cubic Li2CdPb (Fm-3m), on the lattice of Li2CdSb | GGA-PBEsol | D(E) averaged from about 0.2 eV below to about 0.2 eV above E_F 0.321 states/eV per atom
cubic GaPb2BiO6 (Fm-3m) | BLYP (remark: doubtful: it includes the strain energy of another functional's geometry) | formation enthalpy -1.01 eV per atom
Zr4CP4 (I4/mmm) | GGA-PBEsol | atomic volume 23.6 Å³/atom
monoclinic Sb4GaVO10 (Cm), -0.8% biaxial strain in the (001) plane | GGA-PBE | E_strain 0.892 meV/atom | ⟨σ_∥⟩ (tension positive) -0.888 GPa
cubic BaZrO3 | GGA-PBEsol | atomic volume 14.6 Å³/atom [expt.: volume = 14.73 Å³/atom (diffraction)]
tetragonal Ba3HfSn2O9 (P4/mmm), +1% uniaxial strain along [110] | PET-MAD-S 1.6 (machine-learned potential) | atomic volume 14.3 Å³/atom
trigonal MgZn3O4 (P3m1), -0.75% biaxial strain in the (10-10) plane | GGA-PBE | a-axis length 3.306 Å | unit cell dimension c 20.88 Å | ρ_calc 4.817 g cm⁻³ | average nearest-neighbour interatomic distance 1.994 Å | minimum first-shell distance around O 1.981 Å | longest O bond length in the first coordination shell 2.012 Å
InGa2As3 (I-4m2) | PET-OMAD-S (machine-learned potential) (remark: without LO-TO splitting) | highest optical phonon frequency at Γ 246 cm^-1
monoclinic W2Mo2S7Se (Pm), -1.6% biaxial strain in the (001) plane | vdW-DF2 | calculated E_g (direct) 1.430 eV
trigonal GaAl5P3As3 (P3m1), -1% biaxial strain in the (0001) plane | r2SCAN meta-GGA | hole conductivity effective mass (directional harmonic mean) 0.328 m0 | E_strain 2.567 meV/atom | ⟨σ_∥⟩ (tension positive) -1.927 GPa
tetragonal Cu3FeSb2 (P4mm) | MACE-MPA-0 (machine-learned potential) | K_0 86 GPa
PtAgCuNi (Pmmm) | WC (remark: doubtful) | highest spin moment of any atom 0.001 μB
orthorhombic TiSiO4 (Cmmm), -0.8% biaxial strain in the (001) plane | SevenNet-0 (machine-learned potential) | atomic volume 9.2 Å³/atom
tetragonal MnFeNi6 (P4/mmm), +0.8% biaxial strain in the (001) plane | MACE-MPA-0 (machine-learned potential) | atomic volume 11.4 Å³/atom
Ag2CuSn (P21/m), +3% biaxial strain in the (001) plane | r2SCAN meta-GGA | atomic volume 17.6 Å³/atom
rock-salt HfN (Fm-3m) | r2SCAN meta-GGA | atomic volume 11.5 Å³/atom [expt.: volume = 11.53 Å³/atom (diffraction)]
hexagonal Rb4CuSbBr3 (P-6m2) | PET-OMat-S (machine-learned potential) | formation enthalpy -1.11 eV per atom
HfNbSeSTe2, sheet | DFT-LDA (remark: doubtful) | D(E) averaged from about 0.2 eV below to about 0.2 eV above E_F 0.654 states/eV per atom
tetragonal NaSb2NbO6 (P4mm), at 1 GPa | optB86b-vdW | hole conductivity effective mass (directional harmonic mean) 1.097 m0
MgGeN2 (P3m1), +1% biaxial strain in the (0001) plane | GGA-PBE | atomic volume 12.5 Å³/atom
WMoS4 (P-6m2), +2% biaxial strain in the (0001) plane | GW (G0W0 from PBE) | calculated electronic band gap 1.05 eV [expt.: unstrained WMoS4 (alloy, P63/mmc): band gap = 1.4 eV (photoluminescence at ambient conditions)]
cubic CsSrF3 (Pm-3m) | r2SCAN meta-GGA | formation enthalpy -3.67 eV per atom
tetragonal Na2Zn2CSe (P4mm), -1.2% uniaxial strain along [001] | vdW-DF-cx | average electron effective mass 0.12 m0
monoclinic Hf2TiN3 (C2/m) | LAK | D(E) averaged from about 0.4 eV below to about 0.4 eV above E_F 0.333 states/eV per atom